Computed values

We ran LDA on Ga4Se3S (space group Pm) and found that its atomic volume is 22.7 Å^3/atom. When intermetallic W₂AlNi (space group Pmm2) (at a pressure of 8 GPa) is calculated with SevenNet-l3i5 (machine-learned potential), the atomic volume is 14.2 Å^3/atom. When Mn₆MgInC₂ (manganese magnesium indium carbide) (space group Fm3̄m) (antiferromagnetic order between adjacent (111) planes) is calculated with PBEsol, the atomic volume is 11.5 Å^3/atom. We ran PET-OMAD-S (machine-learned potential) on Y₁₀Ge₃Si₃ (space group P6̄2m) and found that its atomic volume is 24.1 Å^3/atom. We ran PBE on NiHfO₃ (nickel hafnium oxide) (space group R3̄) (ferromagnetically ordered) and found that its atomic volume is 11.4 Å^3/atom. We ran PBE+D3(BJ) on HfZrSnSe₆ (hafnium zirconium tin selenide) (space group P3m1) ((0001) in-plane biaxial strain of +1%) and found that its atomic volume is 25.2 Å^3/atom. We ran PBEsol on Ta2VC3 (space group I4/mmm) and found that its atomic volume is 10.4 Å^3/atom. When Sn₅Ge₄Si (space group R3m) is calculated with GFN1-xTB (tight binding), the atomic volume is 28.5 Å^3/atom. We ran PBEsol on BaBeS₂ (barium beryllium sulfide) (space group P3m1) and found that its atomic volume is 25.1 Å^3/atom. When Mg6SnO7 (space group R-3m) is calculated with MACE-MPA-0 (machine-learned potential), the atomic volume is 10.6 Å^3/atom. Measurements on GeO2 (P42/mnm) find a volume of 9.20 Å³/atom (diffraction). When GeO₂ (space group I4₁/amd) is calculated with PBEsol, the atomic volume is 10.5 Å^3/atom. We ran PBE on TiSiC₂ (space group Cm) (at a pressure of 6 GPa) and found that its atomic volume is 11.5 Å^3/atom. In experiments on CsH (Fm-3m), the volume is 32.40 Å³/atom (diffraction). We ran PET-OMAD-S (machine-learned potential) on B1 CsH and found that its atomic volume is 30.6 Å^3/atom. We ran SevenNet-l3i5 (machine-learned potential) on Nb2CN (space group R-3m) (+1.2% biaxial strain in the (0001) plane) and found that its atomic volume is 11.3 Å^3/atom. In experiments on unstrained YNi2Si2 (I4/mmm), the volume is 14.97 Å³/atom (diffraction). When YNi₂Si₂ (yttrium nickel silicide) (space group I4/mmm) (uniaxial [001] strain of -2%) is calculated with PBEsol, the atomic volume is 14.5 Å^3/atom. When intermetallic ZrVRe (space group Imma) is calculated with PET-OMAD-S (machine-learned potential), the atomic volume is 16.6 Å^3/atom. We ran PET-OMat-S (machine-learned potential) on MnNiZn₂Te₄ (manganese nickel zinc telluride) (space group Pmm2) ((001) in-plane biaxial strain of +1%) and found that its atomic volume is 28.3 Å^3/atom. When YIr (Pm-3m) is measured, the volume is 19.65 Å³/atom (diffraction). When B2 YIr is calculated with SevenNet-0 (machine-learned potential), the atomic volume is 20.3 Å^3/atom. Measurements on KBr (Fm-3m) find a volume of 35.69 Å³/atom (diffraction). We ran PBEsol on rock-salt KBr and found that its atomic volume is 35.2 Å^3/atom. We ran PBE on Mg6S3Se2Te (space group P4/mmm) and found that its atomic volume is 20.4 Å^3/atom. When InGa2AlO6 (space group Cm) is calculated with PBE, the atomic volume is 11.6 Å^3/atom. We ran SevenNet-0 (machine-learned potential) on K₅LiF₆ (potassium lithium fluoride) (space group P3̄m1) and found that its atomic volume is 17.7 Å^3/atom. We ran PBEsol on Sb₂CO (space group P6̄m2) (at a pressure of 15 GPa) and found that its atomic volume is 13.7 Å^3/atom. We ran optB88-vdW on ZrTa₂C₃ (zirconium tantalum carbide) (space group P3̄m1) (uniaxial [0001] strain of +0.8%) and found that its atomic volume is 11.8 Å^3/atom.